{"formula": "Ti3O4F3", "sg": "#47", "xc": "r2SCAN+rVV10", "formation energy [eV per atom]": -3.5}
{"formula": "Tl3AsS4", "sg": "#217", "xc": "r2SCAN+rVV10", "formation energy [eV per atom]": -0.3}
{"formula": "B2SO6", "sg": "#122", "xc": "DFT (PBE)", "formation energy [eV per atom]": -1.8}
{"formula": "SmRhSe3", "sg": "#62", "xc": "DFT (PBE)", "formation energy [eV per atom]": -1.1}
{"formula": "KSc2F7", "sg": "#65", "xc": "PBE0", "formation energy [eV per atom]": -4.0}
{"formula": "Ba12Cr9Sb3O34", "sg": "#146", "xc": "r2SCAN+U", "formation energy [eV per atom]": -2.6}
{"formula": "Lu3PS3", "sg": "#221", "xc": "r2SCAN meta-GGA", "formation energy [eV per atom]": -2.1}
{"formula": "ThVO4F", "sg": "#14", "xc": "r2SCAN meta-GGA", "formation energy [eV per atom]": -3.4}
{"formula": "CsAlTiO4", "sg": "F-43m", "xc": "r2SCAN meta-GGA", "formation energy [eV per atom]": -3.0}
{"formula": "K3Cu3As2", "sg": "#166", "xc": "HSE06 hybrid DFT", "formation energy [eV per atom]": -0.4}
{"formula": "RuRhGaGe2", "sg": "#54", "xc": "r2SCAN meta-GGA", "formation energy [eV per atom]": -0.4}
{"formula": "Bi2O3 (bismuth oxide)", "sg": "#62", "experiment": "Bi2O3 (monoclinic, P21/c): formation enthalpy = -574 kJ/mol (298 K)", "xc": "r2SCAN meta-GGA", "formation energy [eV per atom]": -1.2}
{"formula": "Sr2MnTiO6", "sg": "#225", "xc": "DFT (PBE)", "formation energy [eV per atom]": -2.7}
{"formula": "TlAgS", "sg": "#11", "experiment": "TlAgS (Pnma): formation enthalpy = -72.91 kJ/mol (298 K, EMF)", "xc": "r2SCAN+rVV10", "formation energy [eV per atom]": -0.2}
{"formula": "LiLaS2", "sg": "#166", "xc": "r2SCAN meta-GGA", "formation energy [eV per atom]": -2.1}
{"formula": "YTiGe", "sg": "#129", "case": "non-spin-polarized", "xc": "r2SCAN meta-GGA", "formation energy [eV per atom]": -0.8}
{"formula": "EuSiH2", "sg": "#62", "xc": "r2SCAN meta-GGA", "formation energy [eV per atom]": -0.5}
{"formula": "AlAsTe3", "sg": "P21/m", "xc": "vdW-DF3-opt2", "formation energy [eV per atom]": -0.2}
{"formula": "PdPb7", "sg": "#87", "xc": "r2SCAN meta-GGA", "formation energy [eV per atom]": -0.1}
{"formula": "CoMnFeO4", "sg": "Imma", "xc": "r2SCAN+U", "formation energy [eV per atom]": -1.7}
{"formula": "Ce3CuGa2Al3", "sg": "P-62m", "xc": "DFT (PBE)", "formation energy [eV per atom]": -0.5}
{"formula": "half-Heusler MgCuSn", "xc": "DFT (PBE)", "formation energy [eV per atom]": -0.2}
{"formula": "Hf3Co2Si3", "sg": "#63", "xc": "DFT (PBE)", "formation energy [eV per atom]": -0.8}
{"formula": "Mg5Ir2Pt", "sg": "#123", "xc": "r2SCAN meta-GGA", "formation energy [eV per atom]": -0.5}